DFT results

We ran GW (G0W0 from PBE) on rhombohedral NaLiTaNbO6 [R3, No. 146] (1/1 superlattice) and found that its computed band gap is 4.75 eV.
When an atomically thin sheet of BiSbTe3 is calculated with PBEsol+D3(BJ), the IP is 5.09 eV.
When dhcp palladium is calculated with MACE-MPA-0 (machine-learned potential), the atomic volume is 15.6 Å3/atom. In the lab, Pd (Fm-3m) shows a volume of 14.71 Å³/atom (diffraction).
We ran r2SCAN+D3(BJ) on an atomically thin sheet of SnSSe (bilayer, 180° twist, S on top of S) (remark: doubtful) and found that its IP is 6.13 eV.
We ran GW (G0W0 from PBE) on SrZnNF [P4/nmm] and found that its computed band gap is 1.94 eV.
We ran r2SCAN on La2SbO2 [I4/mmm] and found that its formation energy from the elements is -3.01 eV/atom.
We ran PBEsol on monoclinic Cd3ZnTeSSe2 [Pm, No. 6] (3/3 superlattice) and found that its crystallographic density Dx is 5.544 g/cm3, its unit cell dimension a is 6.933 Å, its b is 4.242 Å, its cell length c is 22.00 Å, its conventional unit-cell parameter β is 90.01 ° and its mean separation ⟨d⟩ between sulfur and its 4 closest neighbors is 2.496 Å.
When a sheet of VSSe is calculated with revPBE (remark: doubtful), the density of electronic states g(E) within roughly 0.2 eV on either side of the Fermi level is 0.865 states/eV per atom.
When Fe2Co2N [P4/mmm] is calculated with SevenNet-0 (machine-learned potential), the formation energy from the elements is -0.03 eV/atom.
We ran SevenNet-0 (machine-learned potential) on orthorhombic MnFe2Co [Pmmm, No. 47] and found that its formation energy from the elements is -0.06 eV/atom.
When trigonal CdHgTe2 [P3m1, No. 156] is calculated with SevenNet-0+D3(BJ) (machine-learned potential), the atomic volume is 35.1 Å3/atom.
When an atomically thin sheet of InGaS2 (bilayer, 180° twist, S on top of S) is calculated with HSE06, the computed band gap is 2.59 eV.
We ran SevenNet-l3i5 (machine-learned potential) on tetragonal CeYCu4Si2Ge2 [P4mm, No. 99] (1/1 superlattice) and found that its atomic volume is 16.7 Å3/atom.
When FeNiGe [P63/mmc] is calculated with revPBE (remark: doubtful: it includes the strain energy of another functional's geometry), the formation energy from the elements is -0.10 eV/atom.
When a sheet of CrSe2 (two layers, parallel, Se over a deeper Se) is calculated with LDA, the work function is 5.77 eV.
When trigonal InGaSb2 [P3m1, No. 156] (1/1 superlattice) is calculated with SCAN (remark: doubtful: it includes the strain energy of another functional's geometry), the formation energy from the elements is -0.13 eV/atom.